Ru3Ir2PdNi6 (Pmm2) / hybrid DFT (HSE06) / theoretical band gap Eg: 0.00 eV
ZnPb2SnTe4 (P2/m) / hybrid DFT (HSE06) / density of states within about 0.2 eV of the Fermi energy: 0.061 states/eV per atom
TaFeRh6 (P4/mmm) / mBEEF (remark: doubtful: it includes the strain energy of another functional's geometry) / formation energy from the elements: -0.40 eV/atom
ordered H3In0.5Ga0.5NF3 (Cm) / mBJ / conduction-band effective mass: 0.70 m0
ScNbMnFe (P42/mmc) / PBEsol+DMFT / largest long-lived d-shell local moment in the paramagnetic state: 0.652 Bohr magnetons / largest unscreened (instantaneous) d-shell local moment: 1.971 Bohr magnetons / mass enhancement factor: 1.531
AuCu3-type YSn3 (Pm-3m) / LDA (VWN) / mean carrier speed at the Fermi energy: 7.055 10⁵ m/s
ZnS (P63mc), uniaxial strain ∥ [1-100]: +2.25% / revPBE0 / theoretical band gap Eg: 4.04 eV; vs experiment: unstrained ZnS (β, F-43m): band gap = 3.6 eV (0 K)
V5Ir (Cmmm), external pressure of 2 GPa / DFT-PBEsol / mean atomic volume: 12.9 Å3/atom
Sc3Au5 (P4/mmm) / DFT-PBEsol / mean atomic volume: 18.1 Å3/atom
Mg4Zn2S3Te3 (P3m1), external pressure of 3 GPa / SOGGA / hole conductivity effective mass (directional harmonic mean): 0.375 m0
ZrHfSe2Te2 (P2/m) / rVV10 / G_VRH: 19.20 GPa / VRH-averaged elastic modulus E: 47.56 GPa / ν (Hill average): 0.238
tetragonal BiOBr (P4/nmm), under biaxial strain of -4.5% in the (001) plane / MN15 / photon energy at which the absorption coefficient reaches 10 μm⁻¹: 6.179 eV / reflectivity at 589 nm: 15.00 % / optical constant n at 589 nm: 2.264 / extinction coefficient k at 589 nm: 0.000 / optical constant n at 193 nm: 3.825 / extinction coefficient k at 193 nm: 0.657; vs experiment: BiOBr (layered BiOBr, P4/nmm): refractive index = 2.2 (nanostructure, at 1550 nm, in the basal plane, spectral ellipsometry)
Mn (Fm-3m), external pressure of 10 GPa / DFT (r2SCAN) / theoretical band gap Eg: 0.00 eV; vs experiment: Mn (phase not stated) at ambient pressure: band gap = 0 eV (a metal, no gap)
NbPd2 (Immm) / DFT-PBEsol / aggregate shear-wave velocity VS: 2.821 km s⁻¹ / θD from the mean sound velocity: 379.6 K
TaMo2N3 (R32) / TM / density of states within about 0.2 eV of the Fermi energy: 0.522 states/eV per atom
DyAgCu4 (F-43m), constrained to the UAgCu4 lattice / LDA+U (remark: doubtful: the run may have ended in a false, metastable or unconverged electronic or spin state) / magnetic moment per atom: 0.76 μB per atom; vs experiment: unstrained DyAgCu4 (AuBe5 type, F-43m): saturation moment per atom = 1.47 μB (polycrystal, 4.2 K, extrapolated to infinite field, Faraday magnetization)
IrCo5Ni (Cmmm), +3% biaxial strain in the (100) plane, other dimensions held / DFT-PBEsol / magnetic moment per atom: 1.27 μB per atom
ZnCdMnNbO6 (P1), spins alternating (100) planes / hybrid DFT (HSE06) / magnetic moment per atom: 0.00 μB per atom
TiMnRu2 (P4/mmm) / MACE-MPA-0 (machine-learned potential) / elastic tensor component C44: 115.2 GPa / ν (Hill average): 0.289 / polycrystalline longitudinal sound velocity: 6.574 km s⁻¹ / aggregate shear-wave velocity VS: 3.579 km s⁻¹ / θD from the mean sound velocity: 492.7 K
Si4AsN3O2 (P1), ordered P1 structure with 46% unlike-atom pairs / DFT (r2SCAN) / energy difference ΔE with respect to the P1 arrangement having 54% dissimilar-atom pairs: 0.000 meV per atom
FeIr3 (Pm-3m), +1.6% uniaxial strain along [001] / DFT (r2SCAN) / mean atomic volume: 13.9 Å3/atom
AsFCl2 (Cm), at 4 GPa / PBE0 / theoretical minimum direct band gap: 4.784 eV
PbSrSbBr (R3m) / rev-vdW-DF2 / hole conductivity effective mass (directional harmonic mean): 0.480 m0 / G_VRH: 12.84 GPa / VRH-averaged elastic modulus E: 32.46 GPa / elastic tensor component C11: 52.04 GPa / elastic tensor component C12: 15.34 GPa
HfTi2Se6 (P-31c) / rev-vdW-DF2 / mean atomic volume: 22.6 Å3/atom